Simulation summary

Compound & Symmetry & System & Theory & Remark & Result & observed \\
\hline
RbNaIn2Br4 & P2/m & - & PBEsol & without LO-TO splitting & highest zone-center phonon 118 cm-1 & - \\
AgCuSr & #187 & - & LDA & - & formation energy -0.13 eV/atom & - \\
Bi2CaO4 & #12 & - & HSE06 & - & calculated band gap 2.91 eV & - \\
Ag2LiNbS4 & #111 & - & optB88-vdW & - & volume 27.6 Å³/atom & - \\
Co2Ge2Ni & #160 & -1.6% uniaxial strain along [11-20] & r²SCAN & - & volume 11.7 Å³/atom & - \\
magnesium metagermanate & #155 & - & PBEsol & - & static dielectric constant 11.4 & MgGeO3 (Pbca): static permittivity = 6.8 (polycrystal, microwave dielectric measurement) \\
Ba2O6SrW & #225 & - & r²SCAN & - & formation energy -2.97 eV/atom & - \\
CuAuCdGeS3Te & P1 & - & r²SCAN & - & lowest optical phonon at the zone centre (negative if imaginary) 37.10 cm⁻¹ & - \\